Calculated properties

- anti-CdCl2-type Y$_2$C: r2SCAN+D4 calculated bandgap energy 0.00 eV; vs observed: band gap = 0 eV (metallic, no gap)
- W$_2$HgSmO$_8$ [P-1]: DD-r2SCANH (remark: 4f levels left out) calculated bandgap energy 4.81 eV
- MgBe2S3 [Cmc21]: GW (G0W0@r2SCAN) calculated bandgap energy 5.90 eV
- MoAsTe2 [P-3m1]: HSE06 hybrid DFT calculated bandgap energy 1.07 eV
- CoFe$_5$B$_2$ [Pmn2$_1$]: r2SCAN meta-GGA calculated bandgap energy 0.00 eV
- Mo$_4$SrO$_8$ [P-1]: r2SCAN meta-GGA calculated bandgap energy 0.55 eV
- TlInF6 [R-3]: r2SCAN meta-GGA calculated bandgap energy 3.48 eV
- α-GeSe [Pnma]: HSE06 hybrid DFT calculated bandgap energy 0.35 eV; vs observed: band gap = 1.13 eV (single crystal, room-temperature absorption)